a chalcopyrite zinc tin antimonide(110) slab (9.0 Å film) was studied in DFT (PBE), where its surface energy equals 0.44 J/m².

Zn3CdS4 (Amm2) was studied in SevenNet-l3i5 (machine-learned potential), where its highest zone-centre vibration of the computed cell equals 314.7 cm⁻¹.

Within PET-OMAD-S (machine-learned potential), Ti2CSi (Imm2) is found to have a shear modulus (Hill average) of 121.2 GPa, a Young's modulus (Hill average) of 298.9 GPa, a Poisson's ratio (Hill average) of 0.233, a longitudinal speed of sound in a polycrystal of 8.607 km/s, a transverse speed of sound in a polycrystal of 5.078 km/s and an elastic Debye temperature of 731.8 K.

Within r2SCAN meta-GGA, NbTiBa2O6 (P4/mmm) is found to have a density of states within about 0.4 eV of the Fermi level of 0.229 states/eV per atom.

Within DFT (PBEsol), MnZnSe2 (P-3m1) is found to have a lowest optical phonon at the zone centre (negative if imaginary) of 83.60 cm⁻¹.

a NiPdSi2(001) slab (P2_1/m) (11.8 Å film) was studied in MACE-MPA-0 (machine-learned potential), where its surface energy equals 1.56 J/m².

ZnMg3TeSe3 (Imma) was studied in PET-OMAD-S (machine-learned potential), where its volume equals 21.3 Å³ per atom.

a FeLiP(100) slab (P4/nmm) (7.3 Å film) was studied in DFT-LDA (remark: doubtful), where its density of states within about 0.2 eV of the Fermi level equals 0.835 states/eV per atom.

ZnTi2Si (Pmmm) was studied in DFT (PBE), where its density of states within about 0.4 eV of the Fermi level equals 0.754 states/eV per atom.

A (110) film of niobium (about 9 Å thick) was studied in DFT (PBE), where its density of states within about 0.2 eV of the Fermi level equals 1.346 states/eV per atom.

rocksalt yttrium nitride was studied in PET-MAD-S 1.6 (machine-learned potential), where its highest zone-centre vibration of the computed cell equals 434.7 cm⁻¹.

Within DFT (PBE), a NiRu(110) slab (P4/mmm) (5.5 Å film) is found to have a mean distance to the nearest neighbour of 2.538 Å, a distance between the film's outermost nuclei of 3.560 Å and a shortest distance between two atoms of 2.528 Å.

Sc3Mg (Imm2) was studied in MACE-MPA-0 (machine-learned potential), where its energy of mixing from Sc and Mg in the P63/mmc structure equals 31.05 meV/atom.

Within r2SCAN meta-GGA, the neutral Hf vacancy (next to 5 S and 1 Se) in a sheet of Hf2S3Se (36-atom cell) (remark: doubtful) is found to have an electron affinity of 4.94 eV.

The (11-20) surface of HfNbC2 (P-6m2) (6.4 Å film) was studied in r2SCAN meta-GGA, where its work function equals 3.66 eV.

a zinc telluride(110) slab (F-43m) (8.5 Å film) was studied in HSE06@PBE, where its ionization potential equals 5.59 eV. As measured, it has an ionisation energy of 5.76 eV ((110) face).

a fluorite-type Ga2Au(111) slab (10.5 Å film) was studied in r2SCAN meta-GGA, where its work function equals 4.39 eV.

Within DFT (PBEsol), Pd5Ca (P6/mmm) (under +1.6% of biaxial strain in the (0001) plane) is found to have a lattice constant a of 5.341 Å and a lattice constant c of 4.338 Å. In the lab, unstrained Pd5Ca (P6/mmm) shows a = 5.147, c = 4.224 Å (diffraction).

Within r2SCAN meta-GGA, a SnGe(11-20) slab (P6_3mc) (4.3 Å film, hydrogen-capped) is found to have an ionization potential of 5.49 eV.

A (100) film of iron carbide (about 8 Å thick, with Ru for the outermost Fe) was studied in DFT (PBE), where its net moment equals 1.28 μB per atom.

Within DFT-LDA, neutral Ga on the Al site (4-fold site) in AlGaNAs (P3m1) (32-atom cell) is found to have a density of states within about 0.4 eV of the Fermi level of 0.092 states/eV per atom.

Within WC, AlYGaScN4 (Pm) is found to have a calculated widest gap near the Fermi level of 1.802 eV and a calculated gap between filled and empty levels of 1.802 eV.

PbMgAg2Pt2 (Imm2) was studied in LAK, where its density of states within about 0.4 eV of the Fermi level equals 0.365 states/eV per atom.

The neutral Y vacancy in C15 yttrium dialuminide (24-atom cell, Y-rich) was studied in DFT (PBE) (remark: doubtful: it includes the strain energy of another functional's geometry), where its defect formation energy equals 1.98 eV.